First-principles data

| compound | space group | system | functional | remark | result | measured |
|---|---|---|---|---|---|---|
| AgHf2Zr | P4/mmm | - | PET-MAD-S 1.6 (machine-learned potential) | - | Voigt–Reuss–Hill shear modulus 42.22 GPa; Young's modulus (Voigt–Reuss–Hill average) 111.0 GPa; elastic modulus C11 150.0 GPa; elastic modulus C12 58.27 GPa; elastic modulus C13 87.03 GPa; elastic modulus C33 131.9 GPa | - |
| AcAgHP | P4/nmm | - | DFT (PBEsol) | - | atomic volume 18 Å3/atom | - |
| MgAl2O4 | Imma | - | DFT (PBEsol) | - | atomic volume 9 Å3/atom | MgAl2O4 (Fd-3m): volume 9.45 Å³/atom (diffraction) |
| Ag2AlCu | P2/m | - | PET-OMat-S (machine-learned potential) | - | E_form 0.0 eV atom⁻¹ | - |
| ordered Cd0.5Hg0.5C2N2S2 | I-4 | - | r²SCAN+D3(BJ)-ATM | - | ⟨ε_∞⟩ 3.424; directionally averaged long-wavelength refractive index 1.850; birefringence (n_e − n_o) -0.208 | refractive index 1.728 (at 1060 nm, along c, 300 K) |
| F3NSr3 | P21/m | - | HISS+SOC | - | calculated lowest direct band-gap energy E_dir 3.267 eV | - |
| BeKP | P-6m2 | - | r2SCAN meta-GGA | - | average electron effective mass 0.52 mₑ | - |
| Ir2SnPb3 | Pn-3m | +3% shear strain between [001] and [110] | r²SCAN+SOC | - | E_strain 1.561 meV/atom; shear stress component 0.712 GPa | - |
| BaRhGa | P4/nmm | - | r2SCAN meta-GGA | - | atomic volume 27 Å3/atom | - |
| half-Heusler MgPtSb | - | -0.5% biaxial strain in the (110) plane | HSE06 hybrid DFT | - | DOS near E_F (about ±0.2 eV) 0.345 states/eV per atom; average electron speed at the Fermi level 9.566 10⁵ m/s; E_strain 0.504 meV/atom; average in-plane stress (tensile positive) -0.876 GPa | - |
| Cl2MnZn | C2/m | on the lattice of MnHgCl2 | HSE06 hybrid DFT | doubtful: it relaxed to a cell whose proportions differ from the given one's by over 8% | calculated band gap 1.8 eV | - |
| CdI2-type silicon disulfide | - | - | CAM-B3LYP | doubtful: it includes the strain energy of another functional's geometry | energy per atom referenced to the I-42d structure 228.0 meV/atom | - |
| CrB-type niobium monoboride | Cmcm | +1.6% biaxial strain in the (001) plane, other dimensions held | r2SCAN meta-GGA | without LO-TO splitting | highest-frequency Γ mode without LO–TO splitting 603 cm^-1 | - |
| Lu2ZrO5 | C2/c | - | DFT (PBEsol) | - | E_form -3.5 eV atom⁻¹ | - |
| ScHfZr2 | Cmmm | - | DFT (PBEsol) | - | atomic volume 22 Å3/atom | - |
| ZrZnAl2 | P4/mmm | - | DFT (PBEsol) | without LO-TO splitting | highest-frequency Γ mode without LO–TO splitting 332 cm^-1 | - |
| ordered Sc0.2Ga0.4Al0.4N | R3m | - | PET-OMat-S (machine-learned potential) | without LO-TO splitting | highest-frequency Γ mode without LO–TO splitting 758 cm^-1 | - |
| cubic lutetium dihydride | - | - | WC | - | DOS near E_F (about ±0.4 eV) 0.191 states/eV per atom | - |
| NaSrTlCl6 | P312 | - | DFT (PBEsol) | doubtful | harmonic average of the effective mass of holes over crystal directions 1.788 mₑ | - |
| FrRbNa2OBr2 | I4mm | - | PET-MAD-S 1.6+D3(BJ) (machine-learned potential) | - | bulk modulus 15 GPa | - |
| AgAuNb | Cmme | - | rMS-RPBEl | - | DOS near E_F (about ±0.2 eV) 0.384 states/eV per atom | - |
| CuMgP | P63mc | - | DFT (PBEsol) | - | E_form -0.4 eV atom⁻¹ | - |
| ordered LuIn1.5Ga1.5N4 | P3m1 | - | DFT (PBEsol) | - | elastic-constant Debye temperature T_D 376.0 K | - |
| Al2Sc2Zr | I4/mmm | - | r2SCAN meta-GGA | - | ρ × λ parallel to the c axis 21.30 10⁻¹⁶ Ω m² | - |
| MgPb4S3Se2 | I4mm | - | DFT-LDA | - | E_form -0.7 eV atom⁻¹ | - |
| Al2InN3 | P3m1 | +0.75% biaxial strain in the (10-10) plane | HSE06 hybrid DFT | - | calculated lowest direct band-gap energy E_dir 2.051 eV | - |
| antiperovskite La3InO | Pm-3m | +2.25% uniaxial strain along [110] | r2SCAN meta-GGA | - | DOS near E_F (about ±0.2 eV) 0.598 states/eV per atom; E_strain 4.011 meV/atom; tension-positive uniaxial stress 2.099 GPa | - |
| ordered Mg0.5Zn0.5Se | R-3m | - | DFT-LDA | - | atomic volume 19 Å3/atom | - |
| chalcopyrite copper indium diselenide | I-42d | - | r2SCAN meta-GGA | - | atomic volume 25 Å3/atom | volume 24.24 Å³/atom (diffraction) |
| CuO | P42/mmc | +1.5% biaxial strain in the (100) plane | PBEsol+DMFT | - | largest persistent d-electron local moment in the paramagnet 0.846 μB; max. d-shell μ_inst 0.945 μB | - |
| Cd4HgSe6Zn | P3m1 | - | HSE06 hybrid DFT | - | cell parameter a 4.294 angstrom; c 21.12 angstrom; D_calc 5.855 g cm⁻³; mean NN distance 2.613 angstrom | - |
| alpha-cristobalite germanium dioxide | P41212 | -1% biaxial strain in the (100) plane | MACE-MPA-0 (machine-learned potential) | - | atomic volume 16 Å3/atom | unstrained GeO2 (P42/mnm): volume 9.23 Å³/atom (diffraction) |